Crystal & Space group & Method & E$_{form}$ [eV/atom] & experiment \\
\hline
RbZr2S4 & P21/m & r2SCAN meta-GGA & -1.86 & - \\
BeSnP$_{2}$ & I$\bar{4}$2d & HSE06 hybrid DFT & -0.29 & - \\
Ba4TiO6 & I4/mmm & r2SCAN meta-GGA & -3.08 & - \\
KCuZrSe$_{3}$ & Cmcm & r²SCAN+rVV10 & -1.32 & - \\
Zr6Pd7Sn10 & C222 & r2SCAN meta-GGA & -0.69 & - \\
NaTa10Nb4W7Bi2 & P4/mmm & r2SCAN meta-GGA & -0.07 & - \\
La$_{3}$CSb & P6$_{3}$/mmc & r2SCAN meta-GGA & -0.77 & - \\
ZnCo$_{2}$N$_{2}$ & P$\bar{3}$m1 & r2SCAN meta-GGA & 0.27 & - \\
ZrV$_{26}$ & Im$\bar{3}$m & r2SCAN meta-GGA & 0.01 & - \\
K$_{2}$SbAsF$_{10}$ & P1 & r²SCAN+rVV10 & -2.70 & - \\
Mg$_{2}$Ti$_{3}$Pd$_{19}$Au$_{4}$ & C2/m & r2SCAN meta-GGA & -0.47 & - \\
KHf$_{2}$S$_{4}$ & P2$_{1}$/m & GGA-PBEsol & -1.65 & - \\
Sr$_{2}$Zr$_{5}$N$_{8}$ & C2/m & r2SCAN meta-GGA & -1.67 & - \\
Al$_{23}$O$_{7}$ & C2/m & r²SCAN+rVV10 & -1.23 & - \\
BaLaInSiO$_{6}$ & F$\bar{4}$3m & r2SCAN meta-GGA & -2.86 & - \\
PbSe & Cmcm & vdW-DF-cx & -0.51 & PbSe (NaCl type, Fm-3m): formation enthalpy -23.8 kcal/mol, or -0.516 eV/atom (298 K) \\
YbAl$_{26}$B$_{54}$ & P6/mmm & GGA-PBEsol & -0.09 & - \\
Zn$_{23}$TiSe$_{24}$ & P3m1 & r²SCAN+rVV10 & -0.82 & - \\
BCuIr$_2$ & P6$_3$/mmc & r2SCAN meta-GGA & -0.12 & - \\
Ti$_{5}$Cu$_{4}$ & I4/mmm & r2SCAN meta-GGA & -0.10 & - \\
CaHf3N4 & R-3m & r²SCAN+rVV10 & -1.97 & - \\
CdGe3Se4 & R3m & r²SCAN+rVV10 & -0.31 & - \\
HgXe$_{35}$ & P$\bar{6}$m2 & rev-vdW-DF2 & -0.15 & - \\
Pt3Sn & P63/mmc & r2SCAN meta-GGA & -0.35 & Pt3Sn (Pm-3m): formation enthalpy -200.8 kJ/mol (298 K, direct calorimetry) \\